DFT results

tetragonal VScSr2O6 (P4/mmm, tetragonal); PET-OMAD-S (machine-learned potential) (remark: without LO-TO splitting); maximum zone-center phonon frequency (no LO-TO splitting): 788 1/cm
tetragonal BeSnS2 (P4mm, tetragonal); rev-vdW-DF2 (remark: without LO-TO splitting); maximum zone-center phonon frequency (no LO-TO splitting): 284 1/cm
open-framework silicon (Si24) (Cmcm, orthorhombic); GFN1-xTB (tight binding) (remark: without LO-TO splitting); maximum zone-center phonon frequency (no LO-TO splitting): 478 1/cm; vs observed: Si (diamond cubic, Fd-3m): highest zone-centre phonon 520 cm⁻¹ (single crystal, micro-Raman)
YSc2N3 (P-3m1); DFT-LDA (remark: without LO-TO splitting); maximum zone-center phonon frequency (no LO-TO splitting): 626 1/cm
rhombohedral AlIn3O6 (R3, rhombohedral); DFT (r2SCAN) (remark: without LO-TO splitting); maximum zone-center phonon frequency (no LO-TO splitting): 650 1/cm
trigonal GaIn2NAs2 (P3m1, trigonal); PET-OMAD-S (machine-learned potential) (remark: without LO-TO splitting); maximum zone-center phonon frequency (no LO-TO splitting): 505 1/cm
cubic Mo3Fe5 (Im-3m, cubic); EAM (force field) (remark: without LO-TO splitting); maximum zone-center phonon frequency (no LO-TO splitting): 300 1/cm
SnGe (F-43m); DFT (PBEsol) (remark: without LO-TO splitting); maximum zone-center phonon frequency (no LO-TO splitting): 228 1/cm
NbS2 (niobium disulfide), isolated sheet; DFT (PBE) (remark: without LO-TO splitting); maximum zone-center phonon frequency (no LO-TO splitting): 376 1/cm
cubic perovskite SrNbO3 (Pm-3m), -1.5% uniaxial strain along [110], other dimensions held; DFT (PBE) (remark: without LO-TO splitting); maximum zone-center phonon frequency (no LO-TO splitting): 614 1/cm
rhombohedral Ga2S3 (gallium(III) sulfide) (R-3, rhombohedral); DFT (r2SCAN) (remark: without LO-TO splitting); maximum zone-center phonon frequency (no LO-TO splitting): 354 1/cm; vs observed: Ga2S3 (Cc): highest zone-centre phonon 407 cm⁻¹ (powder, Raman scattering)
tetragonal B3P2As (I-4m2, tetragonal), +1% strain applied along the [100] axis; DFT (PBEsol) (remark: without LO-TO splitting); maximum zone-center phonon frequency (no LO-TO splitting): 777 1/cm
tetragonal NiCoSi4 (P4/mmm, tetragonal), -1.5% isotropic strain within the (001) plane; DFT (PBEsol) (remark: without LO-TO splitting); maximum zone-center phonon frequency (no LO-TO splitting): 420 1/cm
tetragonal SnMgS2 (P4mm, tetragonal); rev-vdW-DF2 (remark: without LO-TO splitting); maximum zone-center phonon frequency (no LO-TO splitting): 366 1/cm
hexagonal LiBr (lithium bromide) (P63mc, hexagonal), in the LiCl lattice; PET-MAD-S 1.6 (machine-learned potential) (remark: without LO-TO splitting); maximum zone-center phonon frequency (no LO-TO splitting): 430 1/cm; vs observed: LiBr (Fm-3m): highest zone-centre phonon 170 cm⁻¹ (film, far-infrared transmission)
trigonal tellurium, +1% isotropic strain within the (0001) plane; DFT (PBEsol) (remark: without LO-TO splitting); maximum zone-center phonon frequency (no LO-TO splitting): 127 1/cm; vs observed: unstrained Te (P3221): highest zone-centre phonon 141 cm⁻¹ (Raman at room temperature)
monoclinic In3BN4 (Pm, monoclinic); DFT (PBE) (remark: without LO-TO splitting); maximum zone-center phonon frequency (no LO-TO splitting): 1004 1/cm
rhombohedral ZnSnO3 (zinc metastannate) (R32, rhombohedral); SevenNet-l3i5 (machine-learned potential) (remark: without LO-TO splitting); maximum zone-center phonon frequency (no LO-TO splitting): 621 1/cm
trigonal Sn2GePb (P3m1, trigonal); PET-OMAD-S (machine-learned potential) (remark: without LO-TO splitting); maximum zone-center phonon frequency (no LO-TO splitting): 198 1/cm
tetragonal Ni4PtCo2Fe (P-4m2, tetragonal); EAM (force field) (remark: without LO-TO splitting); maximum zone-center phonon frequency (no LO-TO splitting): 307 1/cm
NbSiC2 (R3m); DFT (PBE) (remark: without LO-TO splitting); maximum zone-center phonon frequency (no LO-TO splitting): 682 1/cm
zircon-type scandium phosphate; DFT (PBEsol) (remark: without LO-TO splitting); maximum zone-center phonon frequency (no LO-TO splitting): 1055 1/cm
2H-silicon carbide (P63mc, hexagonal), +2% isotropic strain within the (0001) plane; DFT (PBE) (remark: without LO-TO splitting); maximum zone-center phonon frequency (no LO-TO splitting): 802 1/cm; vs observed: unstrained SiC (3-layer polytype, F-43m): highest zone-centre phonon 795 cm⁻¹ (Raman)
rhombohedral Mn2Sr3O8 (R-3m, rhombohedral); PET-OMat-S (machine-learned potential) (remark: without LO-TO splitting); maximum zone-center phonon frequency (no LO-TO splitting): 843 1/cm